| Crystal | Symmetry | Functional | Remark | top zone-centre optical mode [cm-1] | measured |
|---|---|---|---|---|---|
| V4Sr4O11 | #12 | r2SCAN | without LO-TO splitting | 861 | - |
| marcasite lithium superoxide | - | r2SCAN | without LO-TO splitting | 1247 | - |
| Ta2AlO6 | #14 | r2SCANh | without LO-TO splitting | 872 | - |
| lithium tetracyanoborate | #215 | r2SCAN | without LO-TO splitting | 2334 | - |
| HfCaBr6 | #162 | PBE0 | without LO-TO splitting | 257 | - |
| cesium pentatitanate | #12 | r2SCANh | without LO-TO splitting | 943 | - |
| ZrFeSbO6 | #149 | r2SCAN | without LO-TO splitting | 737 | - |
| sinoite (disilicon dinitride oxide) | - | HSE06 | without LO-TO splitting | 1089 | - |
| CdCaF4 | #141 | r2SCAN+rVV10 | without LO-TO splitting | 407 | - |
| lutetium arsenate | #141 | HSE06 | without LO-TO splitting | 911 | highest zone-centre phonon = 905 cm⁻¹ (polarised Raman) |
| SrLi2GeTe4 | #121 | r2SCAN | without LO-TO splitting | 312 | - |
| InMg2CuS4 | #121 | HSEsol | without LO-TO splitting | 361 | - |
| Rb2TeS4 | P21/c | r2SCANh | without LO-TO splitting | 514 | - |
| Mo2Ba3O7 | #139 | r2SCAN+U | without LO-TO splitting | 622 | - |
| Pt3Ba4O9 | #1 | r2SCAN0 | without LO-TO splitting | 679 | - |
| MoCa3O6 | #36 | r2SCAN | without LO-TO splitting | 908 | - |
| Au2SrO4 | #88 | r2SCAN | without LO-TO splitting | 624 | - |
| Mg6SiO8 | Fm-3m | r2SCAN | without LO-TO splitting | 664 | - |
| RbCuO2 | Cmcm | r2SCANh | without LO-TO splitting | 705 | - |
| MgRa2O3 | #71 | r2SCAN+rVV10 | without LO-TO splitting | 464 | - |
| kesterite copper zinc germanium sulfide | #82 | r2SCANh | without LO-TO splitting | 381 | - |
| ScCu3S3 | #148 | HSE06 | without LO-TO splitting | 332 | - |
| orthorhombic dysprosium aluminate | - | r2SCAN0 | without LO-TO splitting | 769 | - |
| HZO | #14 | PBE0 | without LO-TO splitting | 796 | - |
| Al2CaSi6O16 | #1 | r2SCAN | without LO-TO splitting | 1204 | - |
| TaLi6KO6 | #166 | HSE06 | without LO-TO splitting | 745 | - |
| lithium pyrophosphate | #2 | HSE06 | without LO-TO splitting | 1210 | - |
| Ti6Sr2O11N2 | #12 | r2SCANh | without LO-TO splitting | 897 | - |
| Ba2LuSbO6 | Fm-3m | r2SCAN0 | without LO-TO splitting | 799 | - |
| V3MgCu4KO13 | #11 | r2SCAN+U | without LO-TO splitting | 962 | - |
| B3 magnesium sulfide | - | HSEsol | without LO-TO splitting | 339 | MgS (Fm-3m): highest zone-centre phonon = 240 cm⁻¹ (infrared spectroscopy) |
| Ti12Li2O25 | #1 | HSE06 | without LO-TO splitting | 972 | - |